Computed values

Task: estimate the GFN1-xTB (tight binding) result for trigonal ordered WS1.75Se0.25 (P3m1) (+1.6% biaxial strain in the (0001) plane).
Answer: volume 17.7 Å³ per atom

Task: estimate the r²SCAN+rVV10 result for tetragonal ordered Ge0.5Sn0.5O (P4/nmm).
Answer: volume 15.4 Å³ per atom

Q: What does MACE-MPA-0 (machine-learned potential) give for La3Ge2N3O4 (Immm)?
A: The volume is 13.1 Å³ per atom.

Task: estimate the MACE-MPA-0 (machine-learned potential) result for hexagonal C2CrN2Nb3 (P-6m2) (remark: not the ground state).
Answer: volume 10.7 Å³ per atom

Q: What does PET-OMat-S (machine-learned potential) give for tetragonal As2CaFeMn (I-4m2)?
A: The volume is 17.8 Å³ per atom.

Task: estimate the PBE result for monoclinic BiGeSbTe4 (C2/m) (+2% biaxial strain in the (001) plane).
Answer: volume 32.1 Å³ per atom

Experimentally, unstrained La2O3 (Ia-3) has a volume of 18.62 Å³/atom (diffraction).
Task: estimate the PBE result for A-lanthanum(III) oxide (+1% biaxial strain in the (0001) plane).
Answer: volume 16.7 Å³ per atom

Task: estimate the PBE result for orthorhombic Cl3La2N (Ibam) (+1% biaxial strain in the (001) plane).
Answer: volume 25.7 Å³ per atom